Simulation summary

Ti5Mo3 (space group P4/mmm, no. 123), -0.75% uniaxial deformation along [001] by DFT (PBEsol) => density of electronic states g(E) within roughly 0.2 eV on either side of the Fermi level 1.580 states/eV per atom, energy difference ΔE with respect to the unstrained lattice 0.285 meV atom⁻¹, σ (uniaxial, tension positive) -0.778 GPa
GeC (space group P6_3/mmc, no. 194), -2.4% uniaxial deformation along [0001] by HSEsol => calculated energy band gap 0.80 eV
C12H12O4 (space group C2/m, no. 12), at p = 1.5 GPa by r2SCAN+D3(BJ) => volume 7.9 Å^3/atom; vs expt.: C12H12O4 (C2/m) at ambient pressure: volume 9.20 Å³/atom (293 K, diffraction)
Cu2Sc2Se2TeS (space group P1, no. 1) by PET-OMAD-S (machine-learned potential) => lowest zone-centre optic mode frequency (negative when imaginary) 64.06 cm^-1
AuS2I (space group C222_1, no. 20) by rev-vdW-DF2 (remark: doubtful) => hole effective mass mh* harmonically averaged over directions 1.512 m_e
C6H11NSe5 (space group P1, no. 1), at p = 2 GPa by rVV10 (remark: doubtful) => hole effective mass mh* harmonically averaged over directions 2.293 m_e
Mg2CdHg2Te5 (space group F222, no. 22) by HSE06 hybrid DFT => calculated density 5.745 g/cm^3, avg. NN distance rNN 2.815 angstrom
Fe2Co7Pt3 (space group Cm, no. 8), -1% (001) biaxial strain by HSE12s => density of electronic states g(E) within roughly 0.4 eV on either side of the Fermi level 0.277 states/eV per atom, spin polarization near EF -27.38 %, largest local magnetic moment (spin contribution) 3.561 μ_B
SrRhO3 (space group Imma, no. 74) by DFT (PBEsol) => density of electronic states g(E) within roughly 0.2 eV on either side of the Fermi level 0.707 states/eV per atom, spin polarization near EF -32.46 %, largest local magnetic moment (spin contribution) 0.427 μ_B
cubic Laves phase TaCo2 by vdW-DF-cx => calculated energy band gap 0.00 eV
Ti2MnAu2CoAl2 (space group P-4m2, no. 115) by DFT (PBEsol) (remark: doubtful) => calculated density 9.659 g/cm^3, avg. NN distance rNN 2.672 angstrom, lattice constant a 3.963 angstrom, c-axis lattice parameter 7.197 angstrom, mean distance d_avg of the 8 nearest atoms from the Au site 2.677 angstrom
Ti4Cu3 (space group I4/mmm) by GAM => volume 15.2 Å^3/atom
URh2Pb2 (space group I4/mmm, no. 139) by DFT (PBEsol) => volume 21.7 Å^3/atom
Ag2AuGaF6 (space group C2/m, no. 12) by DFT (PBEsol) => volume 14.0 Å^3/atom
Fe6CoNi3 (space group P4mm, no. 99) by MEAM (force field) => shear modulus (VRH average) 60.54 GPa, E_VRH 163.6 GPa, single-crystal elastic constant C11 311.2 GPa, single-crystal elastic constant C12 85.29 GPa, single-crystal elastic constant C13 151.8 GPa, single-crystal elastic constant C33 250.3 GPa
Mg5AgIn (space group P4/mmm) by vdW-DF-C09 => calculated energy band gap 0.00 eV
Zr4NiPt3Ge4 (space group Pm, no. 6) by SCAN => calculated energy band gap 0.00 eV
TiV3S2Se4Te2 (space group P3m1) by SOGGA => magnetic moment 0.18 Bohr magnetons per atom
Ca2GaNbO6 (space group I4/m, no. 87) by DFT (PBEsol) (remark: doubtful) => electron effective mass 2.26 m_e
NbP2 (space group P6/mmm, no. 191) by r2SCAN meta-GGA => calculated density 5.802 g/cm^3, avg. NN distance rNN 2.531 angstrom, lattice constant a 4.135 angstrom, c-axis lattice parameter 2.994 angstrom, mean distance d_avg of the 3 nearest atoms from the P site 2.387 angstrom; vs expt.: NbP2 (C2/m): density 5.392 g/cm³ (X-ray)
Ru2PO5 (space group I4_1/amd, no. 141), in the Fe2PO5 lattice by SCAN+rVV10 => density of electronic states g(E) within roughly 0.4 eV on either side of the Fermi level 0.163 states/eV per atom
In3GaTe4 (space group Pmmm, no. 47), -1.6% uniaxial deformation along [010] by r2SCAN meta-GGA => longest Te bond length in the first coordination shell 3.119 angstrom, mean transverse normal strain 0.397 %
Mn14FeSn (space group Amm2, no. 38) by SevenNet-0 (machine-learned potential) => formation energy 0.11 eV per atom
V5Se2 (space group I4/mmm, no. 139), [100], [001] shear strain component = +4.5% by r2SCAN+D3(BJ) => avg. NN distance rNN 2.525 angstrom, smallest first-neighbour distance of selenium 2.493 angstrom, longest Se bond length in the first coordination shell 2.628 angstrom
Hf2InO (space group P6_3/mmc, no. 194) by DFT-LDA => density of electronic states g(E) within roughly 0.2 eV on either side of the Fermi level 0.628 states/eV per atom
SnWSe4 (space group P2/m, no. 10) by DFT-LDA => density of electronic states g(E) within roughly 0.2 eV on either side of the Fermi level 0.387 states/eV per atom
Co4MnVS8 (space group R3m, no. 160) by DFT (PBEsol) (remark: doubtful) => volume 14.3 Å^3/atom
La2Co2Ga (space group R-3m) by MACE-MPA-0 (machine-learned potential) => lowest zone-centre optic mode frequency (negative when imaginary) 61.43 cm^-1
MgHg2S2Se (space group I4mm, no. 107) by PET-OMAD-S (machine-learned potential) => formation energy -0.50 eV per atom
Pt4Cu3Al (space group I4/mmm), -1% biaxial strain in the (001) plane by EAM (force field) (remark: doubtful: it relaxed to a cell whose proportions differ from the given one's by over 8%) => volume 13.3 Å^3/atom
Ni3CuAl2 (space group P3m1, no. 156), +2.4% (11-20) biaxial strain by DFT (PBEsol) => density of electronic states g(E) within roughly 0.2 eV on either side of the Fermi level 0.758 states/eV per atom, energy difference ΔE with respect to the unstrained lattice 12.02 meV atom⁻¹, mean in-plane stress σ∥ (positive = tensile) 6.664 GPa
Na3Mn2BiO6 (space group C2/m), at 15 GPa by DFT (PBEsol) => magnetic moment 0.00 Bohr magnetons per atom